{"compound": "W₄CoGaS₈", "space_group": "F-43m", "method": "DFT (r2SCAN)", "remark": "doubtful: it includes the strain energy of another functional's geometry", "heat of formation [eV/atom]": -0.6}
{"compound": "TaRhCoCu", "space_group": "F-43m", "method": "SCAN", "remark": "doubtful: it includes the strain energy of another functional's geometry", "heat of formation [eV/atom]": -0.2}
{"compound": "PdNiCu₃", "space_group": "C2/c", "method": "DFT (r2SCAN)", "heat of formation [eV/atom]": 0.0}
{"compound": "BaNi₂Ga₅", "space_group": "Immm", "method": "SevenNet-l3i5 (machine-learned potential)", "heat of formation [eV/atom]": -0.4}
{"compound": "Ta4SnC2S", "space_group": "P-6m2", "method": "DFT (r2SCAN)", "heat of formation [eV/atom]": -0.6}
{"compound": "In₇P₄As₃", "space_group": "R3m", "system": "ordered R3m structure with 43% unlike-atom pairs", "method": "DFT-PBEsol", "heat of formation [eV/atom]": -0.2}
{"compound": "MgHgZn3Te5", "space_group": "Imm2", "method": "DFT-PBEsol", "heat of formation [eV/atom]": -0.4}
{"compound": "Sr2CaRhS6", "space_group": "P21/c", "method": "DFT-PBEsol", "heat of formation [eV/atom]": -1.3}
{"compound": "In2Ga5As7", "space_group": "R3m", "method": "PET-OMat-S+D3(BJ) (machine-learned potential)", "heat of formation [eV/atom]": -0.2}
{"compound": "Mn₂AgSnS₄", "space_group": "I-42m", "method": "DFT (r2SCAN)", "remark": "doubtful: it includes the strain energy of another functional's geometry", "heat of formation [eV/atom]": -0.6}
{"compound": "K₃AlF₆", "space_group": "Fm-3m", "system": "relaxed from Immm", "method": "MS2", "remark": "doubtful: it includes the strain energy of another functional's geometry", "heat of formation [eV/atom]": -3.1, "measured": "K3AlF6 (I41/a): formation enthalpy = -795 kcal/mol (298 K)"}
{"compound": "Ba₂LaBiO₆", "space_group": "C2/m", "method": "SevenNet-0 (machine-learned potential)", "heat of formation [eV/atom]": -2.4}
{"compound": "Zr₂AgGa₃", "space_group": "R-3m", "method": "PET-OMat-S (machine-learned potential)", "heat of formation [eV/atom]": -0.4}
{"compound": "LaNi₄Al", "space_group": "Cmmm", "method": "DFT (r2SCAN)", "heat of formation [eV/atom]": -0.4, "measured": "LaNi4Al (alloy, P6/mmm): formation enthalpy = -283.2 kJ/mol (298.15 K, solution calorimetry in HCl)"}
{"compound": "Fe4ZnGaN2", "space_group": "P-6m2", "method": "DFT (r2SCAN)", "heat of formation [eV/atom]": 0.1}
{"compound": "MgHg2ZnO4", "space_group": "Pmm2", "method": "r²SCAN+D3(BJ)", "heat of formation [eV/atom]": -1.1}
{"compound": "PtSi₄", "space_group": "Ccce", "method": "DFT (r2SCAN)", "heat of formation [eV/atom]": -0.1}
{"compound": "Sc3Ru2Pt", "space_group": "P4/mmm", "method": "DFT-PBEsol", "heat of formation [eV/atom]": -0.8}
{"compound": "FeCo₅Au₂N₂", "space_group": "I4/mmm", "method": "DFT-PBEsol", "heat of formation [eV/atom]": -0.1}
{"compound": "CaHg3STe3", "space_group": "Amm2", "method": "DFT (r2SCAN)", "heat of formation [eV/atom]": -0.5}
{"compound": "Pb₂HfNbSe₆", "space_group": "P4/mmm", "method": "vdW-DF", "remark": "doubtful: it includes the strain energy of another functional's geometry", "heat of formation [eV/atom]": -0.6}
{"compound": "PbCdSnTe₃", "space_group": "P3m1", "method": "DFT (LDA)", "remark": "doubtful: it includes the strain energy of another functional's geometry", "heat of formation [eV/atom]": -0.3}
{"compound": "ordered Ta₀.₇₅Nb₀.₂₅Co₂Ga", "space_group": "Pm-3m", "system": "spin-polarized, FM", "method": "MS-B86bl", "remark": "doubtful: it includes the strain energy of another functional's geometry", "heat of formation [eV/atom]": -0.5}
{"compound": "Nb₃CoBi", "space_group": "P2₁/m", "method": "DFT-PBEsol", "heat of formation [eV/atom]": 0.0}
{"compound": "FeRh2In3", "space_group": "P4/mmm", "method": "optB86b-vdW", "remark": "not the ground state", "heat of formation [eV/atom]": -0.2}
{"compound": "ordered Ti₂CTe₀.₅Se₀.₅", "space_group": "P-6m2", "method": "hybrid DFT (HSE06)", "heat of formation [eV/atom]": -1.0}
{"compound": "UCu₅", "space_group": "F-43m", "method": "r²SCAN+SOC", "heat of formation [eV/atom]": 0.1}
{"compound": "Pt₇Pd₂", "space_group": "P-31m", "method": "PET-OMat-S (machine-learned potential)", "heat of formation [eV/atom]": 0.0}
{"compound": "LaBiAl₂O₆", "space_group": "P4/mmm", "method": "SCAN", "remark": "doubtful: it includes the strain energy of another functional's geometry", "heat of formation [eV/atom]": -3.0}
{"compound": "Pd₅Cu₃", "space_group": "P4/mmm", "method": "DFT (LDA)", "remark": "doubtful: it includes the strain energy of another functional's geometry", "heat of formation [eV/atom]": -0.1}
{"compound": "CsPbI₃", "space_group": "Cmcm", "method": "LAK", "heat of formation [eV/atom]": -1.4, "measured": "CsPbI3 (Pnma): formation enthalpy = -538.9 kJ/mol (solution calorimetry in DMSO)"}
{"compound": "Pd₆Mg₂B", "space_group": "Fm-3m", "method": "MACE-MPA-0 (machine-learned potential)", "heat of formation [eV/atom]": -0.6}